RbCN3H4 (Pnma): calculated and measured properties

Volume. Calculations give 9.86 Å³/atom with r2SCAN+rVV10. In the lab it is 10.13 Å³/atom (10 K, diffraction).